When AsCr (zincblende, F-43m) is measured, the saturation moment per atom is 1.5 μB (film, 300 K, epitaxial on GaAs(001), field in plane, SQUID magnetometry). When MnP-type AsCr is calculated with BLYP (remark: in its own antiferromagnetic order), the net spin moment is 0.00 μB/atom.
We ran vdW-DF-cx on Fe2As in P4/nmm (remark: in its own antiferromagnetic order) and found that its net spin moment is 0.00 μB/atom.
When O₆Os₂Rb β-pyrochlore is calculated with r²SCANh (remark: in its own antiferromagnetic order), the net spin moment is 0.00 μB/atom.
We ran r²SCAN+rVV10 on BaEu₂O₅Zn in Pnma, no. 62 and found that its net spin moment is 1.33 μB/atom.
When Tb (P63/mmc) is measured, the saturation moment per atom is 9.25 μB. When alpha-Tb is calculated with rVV10 (remark: 4f moments left out), the net spin moment is 0.00 μB/atom.
When B19 TiPd in Pmma is calculated with vdW-DF3-opt2, the net spin moment is 0.00 μB/atom.
When CaFe₄Sb₁₂ in Im3̄, no. 204 is calculated with DFT-r2SCAN (remark: in its own antiferromagnetic order), the net spin moment is 0.00 μB/atom.
When CaTi2O4-type Cr₂MgO₄ is calculated with revPBE (remark: in its own antiferromagnetic order), the net spin moment is 0.00 μB/atom.
In the lab, Fe2Lu (Fd-3m) shows a saturation moment per atom of 1 μB (upper end of the range 2.85-3.00 quoted from two earlier measurements). When C15 Fe₂Lu is calculated with B3LYP, the net spin moment is 1.25 μB/atom.
We ran r²SCANh on CdCl2-type Cl₂Co in R3̄m, no. 166 (remark: in its own antiferromagnetic order) and found that its net spin moment is 0.00 μB/atom.
When orthorhombic C₃Cr₇ is calculated with vdW-DF2, the net spin moment is 0.00 μB/atom.
Measurements on Mn2Sb (P4/nmm) find a saturation moment per atom of 0.627 μB (0 K, absolute saturation). We ran PBE0 on tetragonal Mn2Sb in P4/nmm and found that its net spin moment is 0.31 μB/atom.
When A15 Cr₃Ga in Pm3̄n, no. 223 is calculated with r²SCANh (remark: in its own antiferromagnetic order), the net spin moment is 0.00 μB/atom.
When Pt is calculated with DFT-r2SCAN, the net spin moment is 0.00 μB/atom.
When AlCu2Mn (Fm-3m) is measured, the saturation moment per atom is 1.02 μB (0 K). We ran B3LYP on AlCu₂Mn Heusler alloy and found that its net spin moment is 0.91 μB/atom.
When BaFeF4 in Cmc21 is calculated with HSEsol (remark: in its own antiferromagnetic order), the net spin moment is 0.00 μB/atom.
We ran DFT-PBEsol on Co₃O₄ in Fd3̄m, no. 227 (remark: in its own antiferromagnetic order) and found that its net spin moment is 0.00 μB/atom.
We ran optB86b-vdW on CCr₂Ge MAX phase in P6₃/mmc, no. 194 (remark: in its own antiferromagnetic order) and found that its net spin moment is 0.00 μB/atom.
When thiospinel CuS₄V₂ is calculated with B3LYP, the net spin moment is 0.44 μB/atom.
We ran revTPSS on monoclinic WO2 in P21/c and found that its net spin moment is 0.00 μB/atom.
We ran MS2 on B2 HoRh (remark: 4f moments left out) and found that its net spin moment is 0.00 μB/atom.
We ran PBE+D3 on α-CoI₂ in P3̄m1, no. 164 (remark: in its own antiferromagnetic order) and found that its net spin moment is 0.00 μB/atom.
When B₂CNi₂Tm in I4/mmm, no. 139 is calculated with vdW-DF3-opt2 (remark: 4f moments left out), the net spin moment is 0.00 μB/atom.
When EuMg2Sb2 (P-3m1) is measured, the saturation moment per atom is 1.4 μB (trigonal CaAl2Si2-type, single crystal, in a saturating field, 1.8 K, isothermal magnetization up to 5.5 T). We ran r²SCANh on EuMg2Sb2 in P-3m1 (remark: in its own antiferromagnetic order) and found that its net spin moment is 0.00 μB/atom.